orthorhombic ordered WS$_{1.5}$Se$_{0.5}$ (Imm2), neutral interstitial H ($\mathrm{H_{i}}$), 24 atoms per supercell by HSE06+D3(BJ) → theoretical widest gap near the Fermi level 0.962 eV, theoretical gap between filled and empty levels 0.000 eV
V2MoAu (P4/mmm), neutral V-on-Mo antisite, 32-atom cell by mBEEF → density of states within about 0.4 eV of the Fermi level 1.065 states/eV per atom
monoclinic Hf$_{3}$PtS$_{8}$ (P2/m), nanosheet, 1 monolayer by optB88-vdW → electron affinity 5.3 eV
tetragonal AgTlI$_{2}$ (I4/mcm), neutral I self-interstitial ($\mathrm{I_{i}}$), 32-atom simulation cell, with respect to the elemental phases by HSE06 hybrid DFT (remark: doubtful: it includes the strain energy of another functional's geometry) → formation energy 1.6 eV
hexagonal Hf$_{6}$PdIn$_{2}$ (P$\bar{6}$2m), Cd at the In position ($\mathrm{Cd_{In}}$), 1-in-6 replacement by BEEF-vdW → density of states within about 0.4 eV of the Fermi level 1.006 states/eV per atom
orthorhombic Cu$_{2}$HgGeTe$_{2}$S$_{2}$ (Fmm2) by HSE12 → theoretical band gap 0.7 eV
rhombohedral RaGa$_{2}$Br$_{6}$ (R3) by r2SCAN+D3(BJ) → volume 37 Å³ per atom
La3AuAl3Si2 (P-62m), (10-10) surface, 12.5 Å film by r2SCAN meta-GGA → density of states within about 0.2 eV of the Fermi level 0.376 states/eV per atom
hexagonal AlGaO$_{3}$ (P6$_{1}$) by DFT-LDA → theoretical band gap 3.4 eV; vs lab value: AlGaO3 (alloy, R-3c): band gap 6.45 eV (film, XPS energy-loss onset)
monoclinic AgInSe$_{2}$ (P2$_{1}$) by r2SCAN meta-GGA → mean distance from Se to its 4 nearest neighbours 2.641 Å
orthorhombic Ba$_{2}$Au$_{3}$Cu (Fmmm), neutral Au monovacancy ($\mathrm{V_{Au}}$) (site 1 of 2), 36-atom simulation cell, with respect to the elemental phases by vdW-DF3-opt2 (remark: doubtful: it includes the strain energy of another functional's geometry) → formation energy 1.3 eV
triclinic Tl$_{2}$SiSe$_{3}$ (P$\bar{1}$) by r2SCAN meta-GGA → formation energy -0.6 eV per atom
hexagonal BaPtTe (P6$_{3}$/mmc), (11$\bar{2}$0) facet, 4.6 Å thick film by r2SCAN meta-GGA → surface energy 0.4 J/m²
monoclinic ordered NbW$_{2.5}$Mo$_{2.5}$ (C2/m) by HSE06 hybrid DFT → density of states within about 0.4 eV of the Fermi level 0.359 states/eV per atom
rhombohedral CoPdNi$_{3}$ (R3m) by BEEF-vdW → magnetic moment 0.8 μB per atom
tetragonal Ni$_{5}$Ga$_{2}$Si (I4/mmm) by DFT (PBEsol) → bulk modulus 202 GPa
B19 NbPt by SG4 → density of states within about 0.4 eV of the Fermi level 0.818 states/eV per atom
monoclinic AlTa$_{2}$W$_{5}$ (Pm) by RPA@r2SCAN → formation energy 0.0 eV per atom
orthorhombic MnB (Cmcm), (001) facet, 13.2 Å thick film by DFT-LDA → magnetic moment 1.0 μB per atom
trigonal W$_{2}$Mo$_{2}$SSe$_{7}$ (P3m1) by r2SCAN+rVV10 → lattice constant a 3.290 Å, lattice constant c 26.09 Å
tetragonal Cr$_{2}$TaNbF$_{12}$ (I4/mmm) by vdW-DF2 → largest spin moment on one atom 3.094 μB
orthorhombic CdHg$_{2}$S$_{2}$Se (Cmc2$_{1}$), Te at the S position ($\mathrm{Te_{S}}$), 1-in-12 replacement by HSE06 hybrid DFT → substitution energy 0.3 eV
orthorhombic RbAuS$_{2}$ (Cmcm), (100) facet, 5.7 Å thick film by PET-OMAD-S (machine-learned potential) → surface energy 0.2 J/m²
trigonal ordered In$_{0.75}$Ga$_{0.25}$As (P3m1), (11$\bar{2}$0) facet, 6.3 Å thick film by r2SCAN meta-GGA → theoretical band gap 1.2 eV; vs lab value: bulk In0.75Ga0.25As (alloy, F-43m): band gap 0.57 eV (12 K, band-to-band photoluminescence peak)
Sr2SbBr, (001) film, about 10 Å thick ({100} on the underlying cubic axes), with As for the outermost Sb by WC → electron affinity 2.5 eV
Hf3ZrTi2N6 (P1), neutral N vacancy (next to 2 Hf, 2 Ti and 2 Zr), 36-atom cell by DFT (PBEsol) → density of states within about 0.4 eV of the Fermi level 0.377 states/eV per atom
Hf2Nb2CN3 (P2/m), neutral N-on-C antisite, 32-atom cell by HSE06 hybrid DFT → density of states within about 0.4 eV of the Fermi level 0.320 states/eV per atom
tetragonal TiNb (I4/mmm), (110) facet, 14.7 Å thick film by r2SCAN+SOC → density of states within about 0.2 eV of the Fermi level 1.522 states/eV per atom
Rb2ZrBr6 (No. 87), substitutional K impurity at the Rb site, 1 out of 8 by CAM-B3LYP → theoretical widest gap near the Fermi level 6.897 eV, theoretical gap between filled and empty levels 6.897 eV
trigonal CrMo$_{3}$C$_{2}$N$_{2}$ (P3m1) by HSE03 → theoretical band gap 0.0 eV
tetragonal Pd$_{7}$CuP$_{2}$ (I4/mmm), (100) facet, 3.9 Å thick film by DFT-LDA → work function 5.0 eV
Y2Ir2O7 (Fd-3m) by r2SCAN-L → volume 12 Å³ per atom